| Compound | Space group | Case | experiment | Method | Remark | Highest zone-center phonon [cm-1] |
|---|---|---|---|---|---|---|
| Bi2Se3 | P-421c | - | Bi2Se3 (R-3m): highest zone-centre phonon = 174.5 cm⁻¹ (single crystal, Raman scattering) | PBEsol | without LO-TO splitting | 188 |
| InGaTe2 | I4/mcm | -1% uniaxial strain along [100] | - | r2SCAN | doubtful: differences from other cells or methods may come from unequal k-meshes, smearings or other settings; without LO-TO splitting | 229 |
| AlB2-type VB2 | P6/mmm | +4.5% shear strain between [0001] and [1-100] | - | PBEsol | without LO-TO splitting | 947 |
| monoclinic As2Se3 | - | -3% uniaxial strain along [001] | - | HSE06+D3(BJ) | without LO-TO splitting | 296 |
| Hg2ZnSe3 | P3m1 | at 8 GPa | - | LDA | without LO-TO splitting | 267 |
| ordered Cd0.4Zn0.6Te | I-4m2 | - | - | HSE06 | without LO-TO splitting | 191 |
| Pb4CdSTe4 | R-3m | +3% uniaxial strain along [1-100] | - | MACE-MPA-0 (machine-learned potential) | without LO-TO splitting | 208 |
| CsRb2PF6 | R3 | - | - | HSE06 | without LO-TO splitting | 735 |
| VSbO5 | C2/c | - | - | HISS | without LO-TO splitting | 1036 |
| L12 TaRh3 | - | +2.4% uniaxial strain along [001], other dimensions held | - | r2SCAN | without LO-TO splitting | 218 |
| TaIr5 | C2/m | on the lattice of TaPt5 | - | PBEsol | without LO-TO splitting | 156 |
| Hf2Pd | I4/mmm | - | - | r2SCAN | without LO-TO splitting | 173 |
| ordered Sc3Al0.5Ga0.5Si2 | C2/m | - | - | PBEsol | without LO-TO splitting | 394 |
| HfNbSi2O7 | C2 | - | - | CHGNet 0.3.0 (machine-learned potential) | doubtful: it relaxed to a cell whose proportions differ from the given one's by over 8%; without LO-TO splitting | 1058 |
| ScAlO3 | P21/m | +3% biaxial strain in the (100) plane, other dimensions held | - | r2SCAN | without LO-TO splitting | 764 |
| In4PAsSb2 | R3m | - | - | r2SCAN | without LO-TO splitting | 298 |
| InGa2PSb2 | Cm | - | - | PET-MAD-S 1.6 (machine-learned potential) | without LO-TO splitting | 334 |
| Sc3RhNi2 | P4/mmm | - | - | vdW-DF2 | without LO-TO splitting | 253 |
| WIn2PO8 | Cmmm | - | - | HSE06 | without LO-TO splitting | 879 |
| Ga6N2P3As | P3m1 | +2% biaxial strain in the (0001) plane | - | MACE-MPA-0 (machine-learned potential) | without LO-TO splitting | 510 |
| ordered BaSn0.5Ge0.5 | Amm2 | +0.75% biaxial strain in the (001) plane | - | r2SCAN | without LO-TO splitting | 160 |
| MgV2Te4 | C2/m | - | - | PBEsol | without LO-TO splitting | 262 |
| ordered CuIn0.5Ga0.5Te2 | I-4 | at 8 GPa | - | PBEsol | without LO-TO splitting | 240 |
| TlAlNP | Pmc21 | - | - | PET-OMAD-S (machine-learned potential) | without LO-TO splitting | 739 |